HSE06+D3 gives S (space group P3₂21) a volume of 26.8 Å³/atom. In the lab, S (Fddd) shows a volume of 25.76 Å³/atom (298 K, diffraction). DFT (LDA) predicts that Li3BiSe4 (space group I-42m) has a formation energy of -0.66 eV/atom. DFT-r2SCAN gives CuCoAs (space group P4/nmm) a volume of 13.1 Å³/atom. SOGGA gives NiFeSe (space group P3̄m1) a net magnetic moment of 0.94 μB/atom.